Simulation summary

## rock-salt tin monophosphide (space group Fm-3m), (001) facet, thickness t = 16.8 Å
revPBE results
E$_{vac}$ − E$_{F}$: 4.22 eV

## InGa$_{4}$AlN$_{6}$ (space group Cm), neutral vacancy on the Ga sublattice (site 4 of 4), calculated in a cell of 36 atoms
LDA results
avg. 1NN radial relaxation around the defect (+ outward, − inward): 0.194 Å
largest displacement magnitude among host-lattice atoms: 0.273 Å

## La$_{3}$GaBr$_{3}$ (space group Pm-3m)
PBEsol results
average DOS within approximately ±0.4 eV of the Fermi level: 0.351 states/eV per atom

## Pb2SeS (space group P4/mmm), (110) surface, 12.2 Å film
LDA results
remark: doubtful: it includes the strain energy of another functional's geometry
surface energy per unit area: 0.29 J/m2

## L12 MnZn3 (space group Pm-3m), (111) surface, 4.4 Å film
PBEsol results
remark: not the ground state
net magnetic moment μ: 0.81 μB per atom

## ScZnAlO$_{4}$ (space group R3m), (11-20) facet, thickness t = 6.4 Å
LDA results
surface energy per unit area: 1.41 J/m2

## HgGeNAs (space group P3m1), (11-20) facet, thickness t = 5.8 Å
PET-OMat-S (machine-learned potential) results
surface energy per unit area: 0.33 J/m2

## Ga$_{2}$Al$_{2}$N$_{3}$P (space group Cm)
LDA results
remark: doubtful
average DOS within approximately ±0.4 eV of the Fermi level: 0.034 states/eV per atom

## ordered Ga$_{0.5}$Al$_{0.5}$ (space group C2/m), (100) facet, thickness t = 18.9 Å
PBEsol results
E$_{vac}$ − E$_{F}$: 4.16 eV

## dihafnium sulfide (space group P6$_{3}$/mmc), (10-10) facet, thickness t = 5.9 Å
PBE results
E$_{vac}$ − E$_{F}$: 3.96 eV

## InAl$_{2}$N$_{3}$ (space group Cmc2$_{1}$), neutral In antisite on the Al site (site 1 of 2), relative to the pure elements, supercell of 24 atoms
PBE+D4 results
remark: doubtful: it includes the strain energy of another functional's geometry
defect formation enthalpy ΔH$_{f}$: 3.55 eV

## In$_{2}$GaN$_{3}$ (space group P3m1), (11-20) facet, thickness t = 6.8 Å
PBEsol results
IP: 5.37 eV

## HfNbCN (space group R3m), Zr on the Nb site, 1/7 substitution
r²SCAN results
cell parameter a: 3.196 Å
c lattice constant: 15.79 Å
average bond length at the dopant site (6 nearest neighbors): 2.279 Å
relative change in mean atomic volume: 1.069 %

## ZrCuSiAs (space group P4/nmm), neutral vacancy on the Zr sublattice, calculated in a cell of 32 atoms
LDA results
average DOS within approximately ±0.4 eV of the Fermi level: 0.274 states/eV per atom

## rock-salt scandium monocarbide (space group Fm-3m)
r²SCAN results
ΔH$_{f}$: -0.33 eV/atom

## beta-PdZn (space group P4/mmm), neutral H interstitial, calculated in a cell of 32 atoms
SCAN results
average DOS within approximately ±0.4 eV of the Fermi level: 0.225 states/eV per atom

## ruthenium (space group Fm-3m), (111) facet, thickness t = 8.8 Å
MACE-MPA-0 (machine-learned potential) results
surface energy per unit area: 2.27 J/m2

## platinum dialuminide (space group I4/mmm), with +1% equibiaxial strain applied parallel to (001)
PBEsol results
cell parameter a: 4.211 Å
c lattice constant: 5.824 Å

## MnP-type iridium monosilicide, (001) facet, thickness t = 6.3 Å
PBEsol results
avg. NN distance r$_{NN}$: 2.375 Å
vertical distance between the film's topmost and bottommost nuclei: 5.211 Å
minimum distance between any two atoms: 2.365 Å

## In5AlP2As4 (space group Pm), neutral As-on-P antisite (next to 2 Al and 2 In), 24-atom cell, from the pure elements
PET-OMAD-S+D3(BJ) (machine-learned potential) results
defect formation enthalpy ΔH$_{f}$: 0.07 eV

## Sn3GeS4Se4 (space group P3m1)
PBE+D3(BJ) results
modulus of rigidity (Hill average): 21.55 GPa
E$_{Hill}$: 53.94 GPa
elastic stiffness coefficient c$_{11}$: 118.3 GPa
elastic stiffness coefficient c$_{12}$: 33.20 GPa
elastic stiffness coefficient c$_{13}$: 15.35 GPa

## MgZnO2 (space group Pmmn), (010) surface, 4.2 Å film
HSE06@PBE results
theoretical band gap: 3.84 eV
measured: MgZnO2 (alloy, P63mc): band gap = 4.5 eV (film)

## LaPd$_{2}$Sb$_{2}$ (space group P4/nmm), neutral vacancy on the Sb sublattice (4-fold site), relative to the pure elements, supercell of 30 atoms
AM05 results
remark: doubtful: it includes the strain energy of another functional's geometry
defect formation enthalpy ΔH$_{f}$: 1.69 eV

## Pt2Ni (space group P-3m1), (0001) surface, 19.4 Å film
SevenNet-l3i5 (machine-learned potential) results
surface energy per unit area: 1.13 J/m2

## Zr$_{4}$MoC$_{5}$ (space group R-3m), W on the Zr site (site 1 of 2), 1/12 substitution
r²SCAN results
remark: doubtful: it includes the strain energy of another functional's geometry
energy of substitution: 2.26 eV

## Zr$_{2}$Mo$_{2}$C$_{3}$Si (space group P6$_{3}$mc), Al on the Si site, 16.7% Al doping
r²SCAN results
average DOS within approximately ±0.4 eV of the Fermi level: 0.341 states/eV per atom

## TiMnIr$_{2}$Br$_{12}$ (space group C2)
rev-vdW-DF2 results
remark: doubtful
m$_{e}$*: 2.68 mₑ

## vanadium dioxide(R), (100) facet, thickness t = 6.8 Å
PBEsol results
avg. NN distance r$_{NN}$: 1.822 Å
vertical distance between the film's topmost and bottommost nuclei: 6.463 Å
minimum distance between any two atoms: 1.769 Å

## Li4Ta3NbO12 (space group R3)
PBEsol results
density: 6.753 g/cm3
avg. NN distance r$_{NN}$: 1.938 Å
cell parameter a: 5.141 Å
c lattice constant: 27.57 Å
mean nearest-neighbour (NN) distance of niobium for a coordination number of 6: 1.989 Å
mean nearest-neighbour (NN) distance of tantalum for a coordination number of 6: 1.992 Å

## ordered Al$_{0.5}$InGa$_{0.5}$O$_{3}$ (space group P-6m2), neutral vacancy on the In sublattice, relative to the pure elements, supercell of 40 atoms
PBE results
defect formation enthalpy ΔH$_{f}$: 8.38 eV

## CIPSe (space group P-31c), nanosheet, 2 layers thick
PBE+D3(BJ) results
theoretical min. direct gap: 0.794 eV

## W$_{3}$Ge$_{2}$Si$_{4}$ (space group Fmm2), (010) facet, thickness t = 6.9 Å
PBE results
average DOS within approximately ±0.2 eV of the Fermi level: 0.703 states/eV per atom